## Ba2ZnSeO6 (Fm-3m), +2.4% (001) biaxial strain
HSE results
theoretical VBM–CBM gap: 1.48 eV

## HfTi2In (P4/mmm)
DFT-LDA results
DOS near EF (about ±0.2 eV): 0.939 states/eV per atom

## γ′-GaSe
LC-ωPBE results
theoretical lowest direct bandgap: 6.136 eV
experiment: GaSe (phase not stated): smallest direct gap 2.11 eV (77 K, at zone centre, electroreflectance)

## scheelite LuVO4, external pressure of 10 GPa
HSE results
remark: without LO-TO splitting
highest optical phonon frequency at Γ: 905 cm⁻¹
experiment: LuVO4 (I41/a) at ambient pressure: highest zone-centre phonon 830 cm⁻¹ (Raman)

## FeSi-type RuSi (P213), +0.75% biaxial strain in the (001) plane
HSE results
theoretical lowest direct bandgap: 0.881 eV
total energy per atom referenced to zero strain: 1.533 meV per atom
average in-plane stress (tensile positive): 2.655 GPa
experiment: unstrained RuSi (P213): band gap 0.31 eV (activated resistivity)

## Zr2Ag (Immm)
r²SCAN results
DOS near EF (about ±0.4 eV): 0.683 states/eV per atom
highest Γ-point phonon frequency of the simulation cell: 210.3 cm⁻¹

## InGa2As3 (C2221)
HSE results
theoretical lowest direct bandgap: 0.906 eV

## ordered InP0.75Sb0.25 (Amm2)
GGA-PBEsol results
ΔHf: -0.13 eV per atom

## MoPt3Cu2 (P4/mmm)
EAM (force field) results
minimum optical phonon frequency ω_min at the Γ point (imaginary modes negative): 55.66 cm⁻¹

## tetragonal Ag2CdI4 (I-42m)
GGA-PBEsol results
remark: without LO-TO splitting
highest optical phonon frequency at Γ: 144 cm⁻¹

## Sr6ZrO8 (Fm-3m), under uniaxial strain of +1.5% in the [111] direction
GGA-PBEsol results
theoretical VBM–CBM gap: 3.76 eV

## Sc2InS (R-3m)
HSE results
cell volume per atom: 20.8 A^3/atom

## Ba2Ta2Se2OF2 (I4/mmm)
MACE-MPA-0 (machine-learned potential) results
cell volume per atom: 20.2 A^3/atom

## ordered LiSrP0.5As0.5 (P-6m2)
r2SCAN+D3(BJ) results
electron effective mass: 0.45 m0

## alpha-quartz SiO2 (P3221)
BKS (force field) results
energy difference ΔE with respect to the P41212 phase: -56.81 meV per atom

## fcc Y
PET-OMAD-S (machine-learned potential) results
Hill-averaged shear modulus GH: 23.21 GPa
Young's modulus (Voigt–Reuss–Hill average): 57.48 GPa
C11: 57.34 GPa
C12: 26.26 GPa
C44: 30.37 GPa
highest Γ-point phonon frequency of the simulation cell: 129.2 cm⁻¹
experiment: Y (hcp, P63/mmc): shear modulus 25.8 GPa, Young's modulus 64.8 GPa

## YScO3 (P63/mmc)
r2SCAN+D3(BJ) results
cell volume per atom: 13.4 A^3/atom

## TiNi2 (Fd-3m)
WC results
remark: without LO-TO splitting
highest optical phonon frequency at Γ: 462 cm⁻¹

## SrY2O4 (Fd-3m)
GGA-PBEsol results
reciprocal of the direction-averaged inverse hole effective mass: 1.479 m0
Hill-averaged shear modulus GH: 41.10 GPa
Young's modulus (Voigt–Reuss–Hill average): 110.3 GPa
C11: 150.6 GPa
C12: 99.55 GPa
experiment: SrY2O4 (CaFe2O4 type, orthorhombic, Pnma): Young's modulus 162 GPa (ceramic, 298 K, about 99% dense, ultrasonic pulse-echo); SrY2O4 (Pnma): shear modulus 64 GPa (polycrystal, 99% dense, ultrasonic pulse-echo)

## Zr2AuC (P63/mmc)
GGA-PBEsol results
electron-phonon resistivity at 300 K: 47.1 micro-ohm cm

## ordered Sc0.5In0.5N (I41/amd)
r²SCAN results
minimum optical phonon frequency ω_min at the Γ point (imaginary modes negative): 146.1 cm⁻¹
directionally averaged lattice thermal conductivity κL at 300 K: 14.30 W/(m K)
in-plane (⊥ c) lattice thermal conductivity at 300 K: 14.59 W/(m K)
lattice thermal conductivity parallel to c (300 K): 13.72 W/(m K)
mean κ_lat of the monoisotopic crystal at T = 300 K: 14.31 W/(m K)

## NaInO2 (I-42d)
HISS results
remark: doubtful: it relaxed to a cell whose proportions differ from the given one's by over 8%
theoretical VBM–CBM gap: 3.94 eV
experiment: NaInO2 (R-3m): optical gap 3.85 eV (from a Tauc plot, at an unstated temperature, by diffuse reflectance, on a powder)

## ordered Cs0.5Rb0.5NaCdO2 (Cm)
HISS results
theoretical VBM–CBM gap: 3.07 eV

## CdNbCu4 (F-43m)
r2SCAN-L results
ΔHf: 0.12 eV per atom

## ordered KSe0.5S0.5 (P63mc), +1.5% (0001) biaxial strain
revM06 results
theoretical lowest direct bandgap: 3.865 eV

## La2AuGe (Fm-3m)
GGA-PBEsol results
bulk modulus K: 70 GPa

## Sr3In2SnGe (Imm2)
DFT-LDA results
DOS near EF (about ±0.2 eV): 0.318 states/eV per atom

## ScRu3B2 (P6/mmm), on the lattice of LuRu3B2
r²SCAN results
DOS near EF (about ±0.2 eV): 0.618 states/eV per atom
direction-averaged Drude plasma frequency: 4.447 eV
ab-plane unscreened plasma frequency: 3.741 eV
bare c-axis plasma frequency ωp,c: 5.597 eV
mean ρ0 × λ over crystal directions: 11.32 10⁻¹⁶ Ω m²
bulk resistivity × MFP, basal plane: 13.56 10⁻¹⁶ Ω m²

## LaHTe2 (P21/m)
r²SCAN results
cell volume per atom: 30.8 A^3/atom

## TiRh5 (Cmmm), external pressure of 15 GPa
DFT-LDA results
DOS near EF (about ±0.2 eV): 0.971 states/eV per atom

## YAgTe2 (C2/m)
EV93 results
reciprocal of the direction-averaged inverse hole effective mass: 0.258 m0

## Hf2O (P42/mnm)
GGA-PBEsol results
ΔHf: -1.74 eV per atom